Ba4PrMn3O12 (R-3m): calculated and measured properties

Volume: calculated: DFT (r2SCAN) 14.38 Å³/atom | expt.: 13.85 Å³/atom (diffraction)